compound & space group & case & method & result & measured \\
\hline
ZrSi$_2$O$_6$ & C2/c, #15 & - & DFT (r2SCAN) & a-axis lattice thermal conductivity at 300 K (r2SCAN, phonon BTE) 7.85 W/(m K); component of the lattice thermal conductivity tensor along b at 300 K (DFT-r2SCAN, BTE) 8.04 W/(m K); c-axis phonon thermal conductivity κ$_{ph}$ at T = 300 K (Boltzmann transport equation, r²SCAN meta-GGA) 11.96 W/(m K); κ-weighted median phonon MFP (r2SCAN, BTE, 300 K) 40.5 nm; r2SCAN-BTE orientationally averaged lattice thermal conductivity at 300 K in the isotopically pure limit 9.16 W/(m K); four-phonon contribution to the total scattering rate of heat-carrying phonons at 300 K (BTE, r2SCAN) 14.6 % & - \\
wurtzite ZnSe & P63mc & - & DFT (r2SCAN) & a-axis lattice thermal conductivity at 300 K (r2SCAN, phonon BTE) 16.56 W/(m K); component of the lattice thermal conductivity tensor along b at 300 K (DFT-r2SCAN, BTE) 16.56 W/(m K); c-axis phonon thermal conductivity κ$_{ph}$ at T = 300 K (Boltzmann transport equation, r²SCAN meta-GGA) 17.54 W/(m K); κ-weighted median phonon MFP (r2SCAN, BTE, 300 K) 106.5 nm; r2SCAN-BTE orientationally averaged lattice thermal conductivity at 300 K in the isotopically pure limit 17.87 W/(m K); four-phonon contribution to the total scattering rate of heat-carrying phonons at 300 K (BTE, r2SCAN) 16.8 % & ZnSe (F-43m): thermal conductivity 19 W/(m K) (300 K); ZnSe (cubic, F-43m): thermal conductivity 18 W/(m K) (single crystal) \\
SrAgBi & P6$_3$/mmc, #194 & - & DFT (PBEsol) & heat of formation -0.62 eV atom⁻¹ & - \\
AlPSe$_2$S$_2$ & C2, #5 & - & r2SCAN+rVV10 & V/N 26.3 Å³ per atom & - \\
zinc-blende beryllium polonide & F-43m, #216 & - & Boltzmann equation in r2SCAN & coherence fraction κ$_C$/(κ$_P$ + κ$_C$) at 300 K from r2SCAN BTE calculations 0.00 %; κ$_L$,max/κ$_L$,min at 300 K (r2SCAN, BTE) 1.00; worst-direction phonon thermal conductivity k$_{ph}$ at 300 K (Boltzmann transport, r2SCAN) 49.22 W/(m K); mean fractional phonon linewidth at T = 300 K from r²SCAN Boltzmann transport calculations 0.60 %; isotropic average of the lattice thermal conductivity at 300 K at the r2SCAN level 49.0 W/(m K) & - \\
LaRhAuGe2 & P4/nmm & - & isotropic Eliashberg theory in r2SCAN & isotropic Eliashberg T$_c$ 2.2 K & - \\
CaAl2P2 & P63/mmc & - & DFT (r2SCAN) & TD-DFT optical penetration depth δ$_p$ at λ = 30.4 nm 50.3 nm; TD-DFT optical penetration depth δ$_p$ at λ = 58.4 nm 66.7 nm; reflectivity at 30.4 nm (TDDFT) 0.54 %; reflectivity at 58.4 nm (TDDFT) 2.5 % & - \\
LiAgGeF$_6$ & P-31c, #163 & - & DFT (r2SCAN) & shear modulus G 15 GPa; Young's modulus 41 GPa & - \\
gadolinium aluminate perovskite & - & - & Boltzmann equation in r2SCAN & coherence fraction κ$_C$/(κ$_P$ + κ$_C$) at 300 K from r2SCAN BTE calculations 6.55 %; mean fractional phonon linewidth at T = 300 K from r²SCAN Boltzmann transport calculations 1.77 % & - \\
AuSb & Fm-3m, #225 & (110) surface & DFT (r2SCAN) & E$_{vac}$ − E$_F$ 4.66 eV & - \\
ordered Zr$_{0.8}$Ti$_{0.2}$N & R-3m, #166 & - & DFT (r2SCAN) & shear modulus G 160 GPa; Young's modulus 399 GPa & - \\
HfSnO$_3$ & R-3, #148 & - & strained cells' levels (r2SCAN, without spin-orbit coupling) & deformation potential E$_{def}$ of the valence band 2.7 eV & - \\
Lu2ZrO5 & Cmcm & - & Boltzmann equation in r2SCAN & coherence fraction κ$_C$/(κ$_P$ + κ$_C$) at 300 K from r2SCAN BTE calculations 2.36 %; maximum-to-minimum directional phonon thermal conductivity ratio at 300 K from the r²SCAN functional 1.6; lattice thermal conductivity along the least conductive direction at 300 K (r2SCAN) 8.69 W/(m K); mean fractional phonon linewidth ⟨Γ/ω⟩ at T = 300 K from r²SCAN 1.7 %; average κ$_L$ at 300 K (BTE, r2SCAN) 11.79 W/(m K) & - \\
GdTaSi & I4/mmm, #139 & - & DFT (r2SCAN) & heat of formation -0.62 eV atom⁻¹ & - \\
BaPdSi & P213 & - & DFT (PBEsol) & volumetric mass density 6.20 g cm⁻³; decomposition energy (negative if stable) -99 meV atom⁻¹; total density of states (TDOS) at E$_F$ 0.23 per eV per atom & - \\
orthorhombic distrontium silicide & Pnma, #62 & temperature: 900, bands: hse06, doping: 20 & Boltzmann transport in two models of scattering (r2SCAN's bands fitted to HSE06's, with spin-orbit coupling) & dual-sign Seebeck coefficient at 900 K -129 μV K⁻¹ & - \\
ScAlO3 & R-3 & (10-11) surface & DFT (r2SCAN) & surface formation energy 1.66 J/m2 & - \\
Sc$_3$AsS$_2$ & P-3m1, #164 & - & DFT (r2SCAN) & volumetric mass density 4.07 g cm⁻³; decomposition energy (negative if stable) 14 meV atom⁻¹; atomization energy per atom 5.42 eV atom⁻¹; total density of states (TDOS) at E$_F$ 0.46 per eV per atom & - \\
τ-manganese aluminum & P4/mmm, #123 & - & r2SCAN+DMFT at 600 K with a fixed double counting, paramagnetic, with an assumed rate for phonons & ρ(T = 600 K) calculated within DMFT 145 μΩ-cm; DMFT thermopower in the paramagnetic state at 600 K 0.0 μV K⁻¹ & - \\
In$_2$Te$_2$Se & Cc, #9 & temperature: 600, bands: hse06, carriers: electrons, doping: 19 & perturbation theory (r2SCAN) & clamped-ion permittivity ε$_∞$ used for AMSET transport calculations 8.1 & - \\
K$_2$ZnTe$_2$ & Ibam, #72 & - & r2SCAN+rVV10 & volumetric mass density 3.81 g cm⁻³; decomposition energy (negative if stable) -51 meV atom⁻¹; atomization energy per atom 2.74 eV atom⁻¹ & - \\
Pd$_3$Se$_2$ & R32, #155 & - & DFT (r2SCAN) & lowest principal value of ρ$_e$-ph at 300 K from r2SCAN with any correction for spin-orbit interaction 25.50 μΩ-cm & - \\
Ti$_4$Ga$_5$ & I4/mmm, #139 & - & linear response in r2SCAN & electron-phonon coupling parameter λ$_{el}$-ph 0.52 & - \\
Hg3Bi4Sb2 & P-1 & (011) surface & r2SCAN+rVV10 & surface formation energy 0.44 J/m2 & - \\